{"compound": "C1 N3 Nb3 Ta1", "space_group": "Pmm2, no. 25", "system": "under uniaxial strain of +1% in the [001] direction", "method": "PBEsol", "calculated band gap [eV]": 0.0}
{"compound": "C2 Si1 Ti1", "space_group": "P6_3mc, no. 186", "method": "B3LYP", "calculated band gap [eV]": 2.2}
{"compound": "perovskite RbMnF3", "space_group": "Pm-3m", "method": "TPSS", "calculated band gap [eV]": 3.0}
{"compound": "wurtzite ZnS", "space_group": "P63mc", "method": "HSE06@PBE", "calculated band gap [eV]": 3.5, "experiment": "band gap 3.91 eV (2H, 2 K, gap at Gamma)"}
{"compound": "chalcopyrite AgGaTe2", "method": "PBE0@PBE", "calculated band gap [eV]": 1.8, "experiment": "band gap 1.36 eV"}
{"compound": "Ag1 O8 Pt3 Sc1", "space_group": "R3m, no. 160", "method": "mBJ", "calculated band gap [eV]": 1.6}
{"compound": "Au1 Rb1 Se1", "space_group": "Cmcm, no. 63", "method": "GW (G₀W₀@PBE)", "calculated band gap [eV]": 2.9}
{"compound": "cubic GaAs", "method": "SCAN", "calculated band gap [eV]": 0.8, "experiment": "band gap 1.43 eV (sphalerite, at Γ)"}
{"compound": "In1 Sb1 Te3", "space_group": "R3m, no. 160", "system": "in the BiSbTe3 lattice", "method": "TPSS", "remark": "doubtful: so small a gap may close between the k-points", "calculated band gap [eV]": 0.0}
{"compound": "Al2B4N3P3", "space_group": "Cm", "system": "-1% biaxial strain in the (001) plane", "method": "PBE+D3(BJ)", "calculated band gap [eV]": 0.0}
{"compound": "Cd1 O4 Sc2", "space_group": "Fd-3m, no. 227", "system": "in the CdIn2O4 lattice", "method": "r2SCAN", "calculated band gap [eV]": 3.1}
{"compound": "LiTaO3", "space_group": "Pm-3m", "method": "PBE", "calculated band gap [eV]": 2.3, "experiment": "LiTaO3 (R3c): band gap 4.7 eV"}
{"compound": "ordered AlP0.75As0.25", "space_group": "P-4m2, no. 115", "system": "+1.5% equibiaxial strain in (001)", "method": "PBE", "calculated band gap [eV]": 1.4}
{"compound": "Ag1 Ca1", "space_group": "Cmcm, no. 63", "method": "PBE", "calculated band gap [eV]": 0.0}
{"compound": "hexagonal LaCl3", "system": "-1.6% equibiaxial strain in (0001)", "method": "HSE06@PBE", "calculated band gap [eV]": 6.8, "experiment": "unstrained LaCl3 (P63/m): band gap 7.0 eV"}
{"compound": "ScGaO3", "space_group": "C2/m", "method": "SCAN", "calculated band gap [eV]": 4.1}
{"compound": "N1 Sc1", "space_group": "P6_3mc, no. 186", "system": "in the InN lattice", "method": "PBEsol", "calculated band gap [eV]": 2.8, "experiment": "unstrained N1 Sc1 (Fm-3m): band gap 0.9 eV"}
{"compound": "Cl1 In1", "system": "two-dimensional crystal, in the InBr lattice", "method": "HSE06@PBE", "calculated band gap [eV]": 3.6}
{"compound": "paraelectric CsH2PO4", "system": "under uniaxial strain of -4.5% in the [001] direction", "method": "HSE06", "calculated band gap [eV]": 7.2}
{"compound": "Bi1 Ge1 In1 Te4", "space_group": "I-4m2, no. 119", "method": "r2SCAN+rVV10", "calculated band gap [eV]": 0.0}
{"compound": "F2 Ge1", "space_group": "Pnma, no. 62", "system": "under uniaxial strain of +1.5% in the [010] direction", "method": "HSE06@PBE", "calculated band gap [eV]": 5.3}
{"compound": "O12 Pb2 Sn1 Sr2 Ti2 Zr1", "space_group": "I4mm, no. 107", "system": "-3% biaxial (110) strain at constant perpendicular cell length", "method": "PBEsol", "calculated band gap [eV]": 1.9}
{"compound": "ordered Mg0.5Zn0.5Te", "space_group": "Cm, no. 8", "system": "54% unlike-species pairs, Cm ordering", "method": "HSE03", "calculated band gap [eV]": 2.1}
{"compound": "Ge2Au2Te5", "space_group": "P-3m1", "system": "on the lattice of Ge2Sc2Te5", "method": "LDA", "calculated band gap [eV]": 0.0}